Computed values

Q: What does PBEsol give for monoclinic ZrHfBaCaO6 in No. 6 (remark: doubtful)?
A: The hole mass (harmonic mean over directions) is 2.149 m_e.

Task: estimate the PBE+D3 result for a HP3-SiS2(110) slab (11.4 Å film).
Answer: ionization potential 6.76 eV

Task: estimate the PBE result for a sheet of Bi3SbTe6.
Answer: lattice constant a 4.397 Å, lattice constant b 7.629 Å and height between the outermost atoms 7.553 Å

Q: What does PBEsol give for a tetragonal Ga2Zn2Na(100) slab in No. 139 (5.9 Å film) (remark: doubtful: it includes the strain energy of another functional's geometry)?
A: The surface energy is 0.88 J/m².

Task: estimate the LDA result for a two-dimensional crystal of monoclinic Ge2Bi3SbTe8 in No. 6 (1 layer) (remark: doubtful: it includes the strain energy of another functional's geometry).
Answer: formation energy -0.10 eV per atom

Task: estimate the r2SCAN result for Si substituting for P (site 3 of 4) in GaAlAsP in Pm (1 in 12).
Answer: calculated widest gap near the Fermi level 1.526 eV and calculated gap between filled and empty levels 0.000 eV

Q: What does LAK give for C_N (next to 1 Ga and 3 In) in trigonal ordered In0.5Ga0.5N in No. 156 (under +0.75% of biaxial strain in the (0001) plane (on the ordered crystal's own axes), 1 in 18) (remark: doubtful: it includes the strain energy of another functional's geometry)?
A: The substitution energy is 3.59 eV.

Q: What does LDA (VWN) give for a hcp Pb(0001) slab in No. 194 (8.8 Å film)?
A: The density of states within about 0.2 eV of the Fermi level is 0.936 states/eV per atom.

Task: estimate the PBE+D3(BJ) result for trigonal GaAl2In3N6 in No. 157.
Answer: hole mass (harmonic mean over directions) 0.359 m_e

Q: What does LDA give for Cl_O (2-fold site) in sanmartinite (WZnO4) (1 in 16)?
A: The net spin moment of the cell is 1 μB and the largest spin moment on one atom is 0.590 μB.

Task: estimate the PBEsol result for the (010) surface of Y2Al3SnSi in Cm (6.2 Å film).
Answer: work function 3.92 eV

Q: What does PBEsol give for monoclinic NiRuSi2 in No. 4?
A: The formation energy is -0.69 eV per atom.

Q: What does TPSS give for a tetragonal ordered LiCl0.5Br0.5(110) slab in No. 123 (16.0 Å film) (remark: doubtful: it includes the strain energy of another functional's geometry)?
A: The surface energy is 0.09 J/m².

Q: What does PBEsol give for Zr2Nb3C2N3 in Cm?
A: The formation energy is -1.18 eV per atom.

Q: What does PET-OMAD-S (machine-learned potential) give for monoclinic Zn2Ag2LaNa in No. 8?
A: The lowest optical phonon at the zone centre (negative if imaginary) is 65.35 cm⁻¹.

Q: What does PBEsol give for the (11-20) surface of PtAu in P-6m2 (5.6 Å film)?
A: The density of states within about 0.2 eV of the Fermi level is 0.923 states/eV per atom.

Q: What does HSEsol give for neutral V_Zn in rhombohedral ordered Mg0.5Zn0.5O in No. 166 (28-atom cell)?
A: The calculated widest gap near the Fermi level is 4.123 eV, the calculated gap between filled and empty levels is 0.000 eV, the net spin moment of the cell is 1.997 μB and the largest spin moment on one atom is 0.195 μB.
Experiment gives Mg0.5Zn0.5O (alloy, P63mc) a band gap of 4.5 eV (film).

Q: What does PET-OMat-S (machine-learned potential) give for a monoclinic InFe2Sb(100) slab in No. 4 (5.0 Å film)?
A: The surface energy is 0.48 J/m².

Q: What does GFN1-xTB (tight binding) give for As_S (site 1 of 4) in hexagonal Mo3TaS8 in No. 187 (1 in 24)?
A: The density of states within about 0.4 eV of the Fermi level is 0.266 states/eV per atom.

Task: estimate the WC result for a monoclinic TaTiSi4(110) slab in No. 12 (6.9 Å film) (remark: doubtful: it includes the strain energy of another functional's geometry).
Answer: surface energy 2.07 J/m²

Task: estimate the rev-vdW-DF2 result for a two-dimensional crystal of rhombohedral GeBi2Te4 in No. 166 (2 layers).
Answer: calculated band gap 0.62 eV
Experimentally, bulk GeBi2Te4 (R-3m) has a band gap of 0.2 eV.

Q: What does PW91 give for an orthorhombic MoGeSi(001) slab in No. 63 (11.6 Å film)?
A: The density of states within about 0.2 eV of the Fermi level is 0.571 states/eV per atom.

Task: estimate the optB88-vdW result for a wurtzite Si0.5Ge0.5(10-10) slab (10.2 Å film, hydrogen-capped).
Answer: calculated band gap 1.00 eV
When Si0.5Ge0.5 (alloy, amorphous) is measured, the optical gap is 1.43 eV (film, hydrogenated a-Si,Ge:H, about 50 at.% Ge, magnetron sputtered, Tauc plot).

Q: What does revPBE+D3(BJ) give for the (11-20) surface of LaLuCO in R3m (7.1 Å film)?
A: The electron affinity is 1.65 eV.